Simulation summary

compound, symmetry, system, theory, remark, result, experimental value
calcium stannate (CaSnO3), I4/mcm, -, HSE06, -, ρ 5.476 g/cm3; average nearest-neighbour interatomic distance 2.122 Å; cell length a 5.564 Å; cell parameter along the c axis 8.103 Å; average Ca-site bond length (8 nearest neighbors) 2.624 Å, "CaSnO3 (perovskite type, Pnma): density = 5.572 g/cm³ (X-ray cell volume)"
Ge7Si4Sn3, R3m, "R3m-ordered, unlike-pair fraction 29%", GFN1-xTB (tight binding), -, C44 25.14 GPa; Poisson's ratio νH in the Hill approximation 0.313; Vickers hardness (empirical model) 4.290 GPa; polycrystalline longitudinal sound velocity 4.755 km s⁻¹; isotropic aggregate VS 2.481 km s⁻¹; Debye temperature from elastic wave velocities 282.2 K, -
Co3Ir3Ta2, Pm, -, PBEsol, -, cell volume per atom 13 A^3/atom, -
Pd2SbSc, Immm, -, HSE06, -, ΔEf -1.1 eV per atom, -
As3Cd2PPbSn, P1, under biaxial strain of +1% in the (001) plane, PBEsol, -, energy relative to the unstrained structure 1.009 meV/atom; mean biaxial stress (tension positive) 0.626 GPa, -
Mo3NbSe7Te, P3m1, under biaxial strain of -2% in the (0001) plane, r2SCAN-L, -, mean density of states in a window of roughly ±0.4 eV centred on EF 0.324 states/eV per atom, -
InLa2O2, I4/mmm, -, v2-sregTM, -, mean density of states in a window of roughly ±0.2 eV centred on EF 0.959 states/eV per atom, -
Ag2HfRb2Te4, C2/m, -, HSE06, -, calculated band gap 0.4 eV, -
CuOY3, P4/mbm, -, PBEsol, without LO-TO splitting, highest optical phonon frequency at Γ 389 cm⁻¹, -
SrHgGeSe4, Ama2, -, r2SCAN+D3(BJ), -, directional harmonic mean hole mass ⟨1/mh*⟩⁻¹ 0.595 m0, -
BaFeO8S2, P-3m1, [0001] axis strained uniaxially by +0.75%, PBEsol+DMFT, -, largest long-lived d-shell local moment in the paramagnetic state 3.871 Bohr magnetons; maximum instantaneous local moment of a d shell 3.889 Bohr magnetons, -
CoGeV, Pnma, under biaxial strain of -2.4% in the (001) plane, MACE-MPA-0 (machine-learned potential), -, energy relative to the unstrained structure 11.41 meV/atom; mean biaxial stress (tension positive) -5.921 GPa, -
Ge2Pb3RuY3, P-62m, -, r2SCAN+SOC, -, mean density of states in a window of roughly ±0.2 eV centred on EF 0.459 states/eV per atom, -
TiMnPdCd, Pmmm, -1.5% biaxial strain in the (010) plane, MS0, doubtful, net magnetization 0.4 μB per atom, -
Zn6LaSc, P4/mmm, -, r2SCAN, -, cell volume per atom 18 A^3/atom, -
Mg2O3Pd, Immm, constrained to the Mg2NiO3 lattice, PBEsol+DMFT, -, largest long-lived d-shell local moment in the paramagnetic state 1.564 Bohr magnetons; maximum instantaneous local moment of a d shell 1.670 Bohr magnetons, -
GeS5Sr4, I4/m, -, PET-MAD-S 1.6 (machine-learned potential), -, C44 26.07 GPa; Poisson's ratio νH in the Hill approximation 0.229; polycrystalline longitudinal sound velocity 5.202 km s⁻¹; isotropic aggregate VS 3.085 km s⁻¹; Debye temperature from elastic wave velocities 342.0 K, -
quaternary Heusler MnFeCoGa, F-43m, -, LDA, -, net magnetization 0.8 μB per atom, "saturation moment per atom = 0.8 μB (5 K, SQUID magnetometry)"
BiCl6Rb, R-3m, -, PBEsol, -, effective mass of electrons 0.46 m0, -
lead selenide (PbSe), R3m, -, PET-MAD-S 1.6 (machine-learned potential), -, C11 40.94 GPa; C12 48.77 GPa; C13 2.00 GPa; C33 36.13 GPa; C44 9.79 GPa, -
ordered Zr0.5Ti0.5N, P2/m, -, r2SCAN+D3(BJ)-ATM, -, mean density of states in a window of roughly ±0.4 eV centred on EF 0.427 states/eV per atom; energy relative to the ordered C2 structure 19.20 meV/atom, -
Cr4Ga3Nb, I4/mmm, -, r2SCAN, -, ΔEf -0.1 eV per atom, -
ordered Mg0.5Zn0.5TeO4, P2, -, CHGNet 0.3.0 (machine-learned potential), -, bulk modulus K 106 GPa, -
AgAu4Ba2Sb3, P-4m2, -, PBEsol+D3, -, mean density of states in a window of roughly ±0.2 eV centred on EF 0.284 states/eV per atom, -